First-principles data

Na2Cs2TeS (P4mm), point defect Te_S[0], 24-atom cell by LAK → computed largest energy gap near the Fermi level 2.714 eV, computed E_LUMO − E_HOMO 2.714 eV
Li5TiP3 (P-1) by hybrid DFT (HSE06) → computed largest energy gap near the Fermi level 1.329 eV, computed E_LUMO − E_HOMO 1.329 eV
3R-silver indium oxide by PBE+D4 → computed largest energy gap near the Fermi level 0.230 eV, computed E_LUMO − E_HOMO 0.230 eV [experimental value: band gap = 2.1 eV (3-layer polytype, powder, diffuse reflectance)]
Cr4MgCoO8 (F-43m), point defect N_O (next to 1 Co and 3 Cr), 12.5% N by hybrid DFT (HSE06) (remark: not the ground state) → computed largest energy gap near the Fermi level 1.904 eV, computed E_LUMO − E_HOMO 1.319 eV, net μ_spin per cell 14 Bohr magnetons, largest single-site spin moment (m_max) 2.903 Bohr magnetons
GeSiO4 (Cmmm), under +1% of biaxial strain in the (001) plane ({001} on the underlying tetragonal axes) by DFT (r2SCAN) → computed largest energy gap near the Fermi level 3.674 eV, computed E_LUMO − E_HOMO 3.674 eV
AlGa4InP6 (P1) by hybrid DFT (HSE06) → computed largest energy gap near the Fermi level 2.156 eV, computed E_LUMO − E_HOMO 2.156 eV
cubic Sc2O3 (Ia-3) by HSEsol → computed largest energy gap near the Fermi level 5.651 eV, computed E_LUMO − E_HOMO 5.651 eV [experimental value: band gap = 6.0 eV (cubic)]
GeSi3 (C2/m) by GFN1-xTB (tight binding) → computed largest energy gap near the Fermi level 0.378 eV, computed E_LUMO − E_HOMO 0.378 eV
Ge4SSe3 (Pm), point defect Ge_S[0], 32-atom cell by r2SCAN+rVV10 (remark: doubtful) → computed largest energy gap near the Fermi level 0.412 eV [experimental value: GeS0.25Se0.75 (alloy, Pnma): band gap = 1.27 eV (nanostructure, diffuse reflectance)]
InGaZnO4 (IGZO) (R3m), point defect Sb_Zn, 1 in 4 by DFT-PBEsol → computed largest energy gap near the Fermi level 0.876 eV, computed E_LUMO − E_HOMO 0.000 eV [experimental value: undoped InGaZnO4 (phase not stated): band gap = 3.4 eV]
AlGa5N6 (Cm), point defect Zn_Ga (site 3 of 5), 10% Zn by HSEsol → computed largest energy gap near the Fermi level 2.507 eV, computed E_LUMO − E_HOMO 0.000 eV, net μ_spin per cell 0.993 Bohr magnetons, largest single-site spin moment (m_max) 0.201 Bohr magnetons
MoWO6 (P4cc), point defect Ta_W, 1 in 4 by LAK (remark: doubtful: the moment doesn't fit the electron count, so bands are partly filled on this k-mesh) → computed largest energy gap near the Fermi level 0.516 eV, computed E_LUMO − E_HOMO 0.000 eV
SnSiO4 (Cmmm), under +0.8% of biaxial strain in the (001) plane ({001} on the underlying tetragonal axes) by PBE0@PBE → computed largest energy gap near the Fermi level 4.631 eV, computed E_LUMO − E_HOMO 4.631 eV
MoW3O12 (P4mm) by HSE06@PBE → computed largest energy gap near the Fermi level 1.794 eV, computed E_LUMO − E_HOMO 1.794 eV
LuY2LaO6 (Pm), point defect Al_Y (7-fold site), 1 in 6 by DFT-PBEsol → computed largest energy gap near the Fermi level 3.940 eV, computed E_LUMO − E_HOMO 3.940 eV
CdSbS2Br (C2/m), point defect V_Br[0], 30-atom cell by DFT-PBEsol → computed largest energy gap near the Fermi level 1.507 eV, computed E_LUMO − E_HOMO 0.000 eV
VMg2Br6 (P-31m), point defect Cd_Mg, 1 in 6 by BLYP → computed largest energy gap near the Fermi level 1.143 eV, computed E_LUMO − E_HOMO 1.143 eV
germanium disulfide-II, point defect V_Ge[0], 30-atom cell by HSE06@PBE → computed largest energy gap near the Fermi level 3.212 eV, computed E_LUMO − E_HOMO 3.212 eV [experimental value: undoped GeS2 (phase not stated): band gap = 3.4 eV]
Ga4Se3S (P3m1) by r2SCAN+D3(BJ) → computed largest energy gap near the Fermi level 1.553 eV, computed E_LUMO − E_HOMO 1.553 eV
TaScBa2O6 (Amm2) by HSEsol → computed largest energy gap near the Fermi level 2.882 eV, computed E_LUMO − E_HOMO 2.882 eV [experimental value: TaScBa2O6 (Fm-3m): band gap = 4.66 eV (powder, diffuse reflectance)]
Al2Ga3InN6 (P3m1), point defect Al_Ga[0] (site 1 of 3), 36-atom cell by HSE06@PBE → computed largest energy gap near the Fermi level 2.149 eV, computed E_LUMO − E_HOMO 2.149 eV
MgTiO3 (magnesium titanate) (C2/m) by DFT-PBEsol → computed largest energy gap near the Fermi level 2.823 eV, computed E_LUMO − E_HOMO 2.823 eV [experimental value: MgTiO3 (R-3): band gap = 3.7 eV (298 K)]
GaAlIn2O6 (P-6m2) by HSE06@PBE → computed largest energy gap near the Fermi level 3.480 eV, computed E_LUMO − E_HOMO 3.480 eV
rock-salt rubidium fluoride by DFT-PBEsol → computed largest energy gap near the Fermi level 5.629 eV, computed E_LUMO − E_HOMO 5.629 eV [experimental value: band gap = 10.3 eV]